Crystal	Space group	experimental value	Functional	Result
PdAlGe2Ir2Te3	P21/c	-	r²SCAN+rVV10	E_f -0.47 eV atom⁻¹
(010) Ga₃Te₂S surface	Cm, No. 8	-	r²SCAN+rVV10	E_surf 0.74 J m⁻²
KCuGeS₃	P222₁, No. 17	-	HSE06	calculated band gap E_g 2.20 eV
InGa3S5	P21	-	r²SCAN+rVV10	E_f -0.74 eV atom⁻¹
CsRbCuAs	Pmn2₁, No. 31	-	DD-r²SCANH with spin-orbit coupling	calculated band gap E_g 1.33 eV
CePt8	R32	-	r²SCAN	bulk elastic modulus 220 GPa
NbSiAs	P4/nmm, No. 129	volume = 16.04 Å³/atom (diffraction)	r²SCAN	average volume per atom 16.2 Å^3/atom
Rb₂HfTe₃	C2/c, No. 15	-	r²SCAN+rVV10	E_f -1.17 eV atom⁻¹
SbSiTe₃	R3̄, No. 148	-	r²SCAN+D4	bulk elastic modulus 23 GPa
Ga₄TiIr₅O₂₀	Cmmm, No. 65	-	r²SCAN	density 8.52 g/cc; cohesion energy 5.09 eV atom⁻¹; electronic density of states at the Fermi level N(E_F) 0.214 per eV per atom
MnPd₃	P6₃/mmc, No. 194	-	r²SCAN	E_f -0.34 eV atom⁻¹
Fe₂Al	P3̄m1, No. 164	-	r²SCAN	net magnetization 1.59 μ_B/atom
K₅Mo₃O₁₁(OH)	P1̄, No. 2	-	r²SCAN	E_f -2.16 eV atom⁻¹
Ni₂GaGe₃	Pn3̄m, No. 224	-	r²SCAN	bulk elastic modulus 123 GPa
Hf2ZrGe3Sb2Te	P4/nmm	-	r²SCAN+rVV10	bulk elastic modulus 72 GPa
(101̄) ZrTi₅N₅ surface	Cm, No. 8	-	r²SCAN	E_surf 1.66 J m⁻²
CsLiBa₂La₄NF₁₅	Cmmm, No. 65	-	HSE06	calculated band gap E_g 4.75 eV
fcc iridium	-	-	r²SCAN	E_f 0.00 eV atom⁻¹
CaTe₂O₅	Pbcn, No. 60	CaTe2O5 (P21/c): volume = 16.87 Å³/atom (293 K, diffraction)	r²SCAN	average volume per atom 17.5 Å^3/atom
Ba₄Ce₂BiNbO₁₂	R3̄, No. 148	-	r²SCAN	average volume per atom 16.5 Å^3/atom
CaAlCrO4	P21/m	-	HSE06	calculated band gap E_g 4.45 eV
Cd₄Zn₄S₇	F4̄3m, No. 216	-	r²SCAN	bulk elastic modulus 60 GPa
(001) Li₆Zn₃Ga₂WS₁₂ surface	P222, No. 16	-	r²SCAN	E_surf 0.38 J m⁻²
GdLuScH₃O₃	Imm2, No. 44	-	r²SCAN	maximum local moment m_max 6.82 Bohr magnetons; spontaneous magnetization 0.00 T; FM stabilisation energy against the most favourable competing order -2.9 meV per magnetic atom
La₂BeGeO₆	Fm3̄m, No. 225	-	r²SCAN	E_f -2.96 eV atom⁻¹
Cs₂Na	P6₃/mmc, No. 194	-	r²SCAN+rVV10	E_f 0.06 eV atom⁻¹
(211) VW₄Ge₂Si surface	I4/mcm, No. 140	-	GGA-PBEsol	E_surf 2.40 J m⁻²
Ba₂Pt₃Ag₆Cd₈	R3̄m, No. 166	-	r²SCAN-L	average volume per atom 21.9 Å^3/atom
Li₂ZnSnS₄	Pc, No. 7	-	r²SCAN	E_f -1.05 eV atom⁻¹
Si₁₅C₁₃O₄	I4̄m2, No. 119	-	HSE06	calculated minimum vertical gap between the valence and conduction bands 2.56 eV
YBiAl₂O₆	Pmn2₁, No. 31	-	r²SCAN	shear modulus μ 114 GPa; E-modulus 287 GPa
ZnInAl₄As₅Te	Pc, No. 7	-	a search for surface states (r²SCAN)	semilocal-DFT surface bandgap 1.65 eV